First-principles data

We ran DFT (PBE) on Nb-site Ru in K2TaNbO6 in P4/mmm (1 of 4 replaced) and found that its calculated largest spacing between adjacent energy levels near the Fermi level is 0.880 eV and its calculated energy gap between occupied and unoccupied states is 0.271 eV. As measured, undoped KTa0.5Nb0.5O3 (alloy) has a band gap of 3.6 eV.

When neutral Mg on the Zn site in ordered Mg0.25Zn0.75O in Pm-3m (supercell of 32 atoms) is calculated with HSE06@PBE, the calculated largest spacing between adjacent energy levels near the Fermi level is 3.175 eV and the calculated energy gap between occupied and unoccupied states is 3.175 eV. In experiments on Mg0.25Zn0.75O (alloy, P63mc), the band gap is 3.83 eV (film, optical absorption).

When GeCSi10 in Cm is calculated with DFT (PBEsol) (remark: doubtful: the gap is so narrow that the bands may be inverted), the harmonic average of the effective mass of holes over crystal directions is 0.237 mₑ.

We ran MACE-MPA-0 (machine-learned potential) on Y2FeCo3B4 in C222 and found that its modulus of rigidity (Hill average) is 104.0 GPa, its modulus of elasticity (Hill average) is 252.7 GPa, its max. Γ phonon freq. (computed cell) is 576.4 cm⁻¹, its ΔH_mix relative to YCo2B2 (I4/mmm) and YFe2B2 (I4/mmm) is -4.788 meV per atom, its Poisson's ratio (Voigt–Reuss–Hill average) is 0.214 and its longitudinal acoustic velocity (polycrystalline average) is 6.746 km s⁻¹.

We ran PBEsol+D3(BJ) on beta-tin-type InSb in I-4m2 (under -1% of biaxial strain in the (001) plane) and found that its D(E) averaged from about 0.4 eV below to about 0.4 eV above E_F is 0.396 states/eV per atom.

We ran r2SCAN meta-GGA on O-site N (5-fold site) in Sr2HfRuO6 in C2/m (with 8.33% nitrogen) and found that its lattice parameter along the a axis is 9.834 Å, its cell parameter along the b axis is 5.653 Å, its lattice parameter c is 5.695 Å, its ⟨d_NN⟩ (dopant site, 2-fold coordination) is 1.982 Å and its change in average atomic volume is 0.521 %.

We ran r2SCAN+D3(BJ) on a neutral missing Zn atom (site 3 of 3) in ordered Hg0.5Zn0.5Se in P3m1 (36-site supercell, all Δμ = 0 relative to the elemental phases) (remark: doubtful: it includes the strain energy of another functional's geometry) and found that its formation energy E_f is 3.23 eV.

We ran DFT (PBE) on the (11-20) surface of Si3Ge2Sn in P3m1 (6.0 Å film, hydrogen-capped) and found that its calculated bandgap is 1.47 eV.

When neutral Al on the vanadium site in Al3V3N8 in P-6 (supercell of 28 atoms) is calculated with DFT (PBEsol) (remark: doubtful: a reported test of magnetic order or of stability may not show what is said of it), the D(E) averaged from about 0.4 eV below to about 0.4 eV above E_F is 0.017 states/eV per atom.

When a (0 1 0)-oriented FeNiB2 surface in P2_1/m (slab thickness = 9.1 Å) is calculated with PET-OMat-S (machine-learned potential), the surface formation energy is 2.81 J m-2.

We ran DFT (PBE) on a sheet of 3R-NbS2 in R3m (2 layers) and found that its vacuum work function is 6.07 eV.

We ran DFT (PBEsol) on a (1 1 0)-oriented Fe4Ni surface in I4/m (slab thickness = 13.3 Å) and found that its magnetization M is 2.27 μB per atom.